compound	space group	theory	V/N [A^3/atom]	measured
MgAg8Sn2	Immm	r²SCAN	19.3	-
monoclinic ZnPt₅Ti₆	C2/m, #12	r²SCAN	15.4	-
Cs3Ac3PuS8	R-3m	r2SCAN+rVV10	35.6	-
monoclinic InK₂RbI₄	P2/m, #10	r2SCAN+rVV10	44.0	-
LaYAg	Cmcm	r²SCAN	29.5	-
C38H30Ge2O2Pt	P-1	r2SCAN+rVV10	10.4	-
rhombohedral RuSc₃Na₄O₈	R3̄m, #166	r²SCAN	11.4	-
La2YRh4Ga3	P-4m2	r²SCAN	20.2	-
PtCu6Au3	P21/m	r²SCAN	13.8	-
monoclinic C₁₂H₁₂O₂	P2₁/c, #14	r2SCAN+rVV10	8.4	-
tetragonal SnNiRh₂	I4/mmm, #139	r²SCAN	14.5	SnNiRh2 (Fm-3m): volume 14.44 Å³/atom (diffraction)
monoclinic In₂Pd₄Y₃	C2/m, #12	r²SCAN	21.5	-